{"compound": "NaNbO3", "space_group": "Pm-3m", "method": "WC", "remark": "without LO-TO splitting", "ω_max(Γ) [cm^-1]": 534}
{"compound": "Ir3Ni2Cu", "space_group": "P4mm", "method": "PBEsol+DMFT", "maximum PM-phase persistent d-shell moment [μB]": 0.205, "highest instantaneous on-site magnetic moment of the d electrons [μB]": 1.060, "quasiparticle mass enhancement": 1.316}
{"compound": "Mn2RhSe4", "space_group": "C2/m", "system": "spins parallel", "method": "AM05", "atomic volume [Å^3/atom]": 18.2}
{"compound": "Tl₂RuCl₂Br₄", "space_group": "C2/m, monoclinic", "system": "-0.75% biaxial strain in the (010) plane", "method": "r²SCAN", "density of states N(E) averaged over approximately E_F ± 0.2 eV [states/eV per atom]": 0.172, "spin polarization near the Fermi level [%]": -99.72, "maximum local spin moment [μB]": 1.506, "energy difference ΔE with respect to the unstrained lattice [meV atom⁻¹]": 0.386, "average of the two in-plane principal stresses (tension taken as positive) [GPa]": -0.210}
{"compound": "CoIn2", "space_group": "Fddd", "method": "HISS", "atomic volume [Å^3/atom]": 17.6, "experimental value": "volume 18.46 Å³/atom (diffraction)"}
{"compound": "brownmillerite-type Sr₂In₂O₅", "method": "HSE06", "theoretical E_g [eV]": 2.34}
{"compound": "HfCoSi", "space_group": "Pnma", "system": "+2.4% biaxial strain in the (001) plane, other dimensions held", "method": "r²SCAN", "density of states N(E) averaged over approximately E_F ± 0.4 eV [states/eV per atom]": 0.659, "energy difference ΔE with respect to the unstrained lattice [meV atom⁻¹]": 20.82, "average of the two in-plane principal stresses (tension taken as positive) [GPa]": 9.383}
{"compound": "Ga₂Te₅", "space_group": "I4/m, tetragonal", "system": "+3% uniaxial strain along [100]", "method": "GW (G0W0 from HSE06)", "theoretical E_g [eV]": 1.93, "experimental value": "Ga2Te5 (I4/m): smallest direct gap 1.36 eV (film, optical absorption corrected for scattering)"}
{"compound": "Y₄SiGeSe₂", "space_group": "Cmmm, orthorhombic", "method": "PET-OMat-S (machine-learned potential)", "E_f [eV atom⁻¹]": -1.38}
{"compound": "Ti₄Al₃", "space_group": "P6/mmm, hexagonal", "method": "r²SCAN", "atomic volume [Å^3/atom]": 16.2}
{"compound": "Zr₂Ta₃Cr", "space_group": "R-3m, rhombohedral", "method": "r²SCAN", "theoretical E_g [eV]": 0.00}
{"compound": "MoCr₅AlGa", "space_group": "Pmm2, orthorhombic", "method": "PBEsol", "density of states N(E) averaged over approximately E_F ± 0.2 eV [states/eV per atom]": 0.680}
{"compound": "MgAuP", "space_group": "P6₃/mmc, hexagonal", "system": "at 8 GPa", "method": "r²SCAN", "density of states N(E) averaged over approximately E_F ± 0.2 eV [states/eV per atom]": 0.121}
{"compound": "SrFe2ZrO6", "space_group": "P4/mmm", "method": "PBEsol", "D_calc [g/cm³]": 6.279, "⟨d_NN⟩ [Å]": 1.999, "a-axis length [Å]": 3.706, "cell parameter along the c axis [Å]": 7.441, "mean Fe-site bond distance (CN = 6) [Å]": 1.871}
{"compound": "Pd₆In₂BiSb", "space_group": "P-6m2, hexagonal", "method": "optPBE-vdW", "atomic volume [Å^3/atom]": 20.2}
{"compound": "Fe₄IrPdGe₂", "space_group": "P-4m2, tetragonal", "method": "HSE03", "remark": "doubtful: it relaxed to a cell whose proportions differ from the given one's by over 8%", "theoretical E_g [eV]": 0.00}
{"compound": "γ′-Ni₃Al", "method": "r²SCAN", "Debye temperature from elastic constants [K]": 538.5, "experimental value": "Debye temperature 467 K (Cu3Au type, calorimetric, from fit at 10 to 15 K)"}
{"compound": "CrNi₆Al", "space_group": "P4/mmm, tetragonal", "system": "on the lattice of CrNi6Sn", "method": "PBEsol", "⟨d_NN⟩ [Å]": 2.506, "mean Al-site bond distance (CN = 12) [Å]": 2.562}
{"compound": "Eu₃SnZnTe₅", "space_group": "R3m, rhombohedral", "system": "at 0.5 GPa", "method": "PBEsol", "a-axis length [Å]": 4.381, "cell parameter along the c axis [Å]": 54.34, "D_calc [g/cm³]": 7.049, "⟨d_NN⟩ [Å]": 3.085, "minimum first-shell coordination distance d_min of Eu [Å]": 3.154, "maximum first-shell Eu–neighbour separation r_max [Å]": 3.191}
{"compound": "HfTi₃Bi₂P₂", "space_group": "P3m1, trigonal", "method": "LDA", "bulk elastic modulus [GPa]": 124}
{"compound": "fcc Ar", "space_group": "Fm-3m, cubic", "system": "at 6 GPa", "method": "LDA", "remark": "doubtful: the pseudopotential, basis or grid may have caused an error", "atomic volume [Å^3/atom]": 21.9}
{"compound": "Cs₂UI₆", "space_group": "Fm-3m, cubic", "method": "LDA+U", "remark": "doubtful", "density of states N(E) averaged over approximately E_F ± 0.2 eV [states/eV per atom]": 0.911, "spin polarization near the Fermi level [%]": 100}
{"compound": "TlGeTe₃", "space_group": "P2₁/m, monoclinic", "system": "at 1.5 GPa", "method": "OFR2", "remark": "doubtful: the cells may differ in a second way, such as a distortion that only some of them made, so their differences needn't come from the stated change", "density of states N(E) averaged over approximately E_F ± 0.2 eV [states/eV per atom]": 0.399}
{"compound": "Cs2KGaF6", "space_group": "Fm-3m", "system": "+2% uniaxial strain along [001]", "method": "r²SCAN", "atomic volume [Å^3/atom]": 18.3}
{"compound": "NbAg₇", "space_group": "Fm-3m, cubic", "method": "PBEsol", "lowest optical phonon frequency at Γ (imaginary shown as negative) [cm^-1]": 62.70}
{"compound": "NaC₉H₇O₇", "space_group": "P-1, triclinic", "system": "-1% uniaxial strain along [001]", "method": "r²SCAN+D3(BJ)", "ε_s": 4.4}
{"compound": "Cu₆InSn", "space_group": "P-6m2, hexagonal", "system": "-1.5% biaxial strain in the (0001) plane", "method": "r²SCAN", "a-axis length [Å]": 5.415, "cell parameter along the c axis [Å]": 4.335, "D_calc [g/cm³]": 9.274, "⟨d_NN⟩ [Å]": 2.592, "minimum first-shell coordination distance d_min of Cu [Å]": 2.552, "maximum first-shell Cu–neighbour separation r_max [Å]": 2.863}
{"compound": "BaP", "space_group": "P-6m2, hexagonal", "method": "r²SCAN", "atomic volume [Å^3/atom]": 33.9}
{"compound": "TaNb₆WC₄", "space_group": "P3m1, trigonal", "system": "at 8 GPa", "method": "HSE06", "density of states N(E) averaged over approximately E_F ± 0.4 eV [states/eV per atom]": 0.278}
{"compound": "MnCoPd₂Ge₈", "space_group": "I4mm, tetragonal", "method": "PBEsol", "remark": "not the ground state", "density of states N(E) averaged over approximately E_F ± 0.4 eV [states/eV per atom]": 0.516, "spin polarization near the Fermi level [%]": -3.14, "maximum local spin moment [μB]": 2.193}
{"compound": "GeHBr3", "space_group": "P63", "method": "r²SCAN+D3(BJ)", "D_calc [g/cm³]": 3.448, "⟨d_NN⟩ [Å]": 1.979, "a-axis length [Å]": 7.163, "cell parameter along the c axis [Å]": 6.792, "average distance from the Ge site to its first coordination shell [Å]": 1.511}
{"compound": "SiTe", "space_group": "C2, monoclinic", "system": "-0.5% uniaxial strain along [100]", "method": "r²SCAN+D4", "theoretical E_g^dir [eV]": 0.788}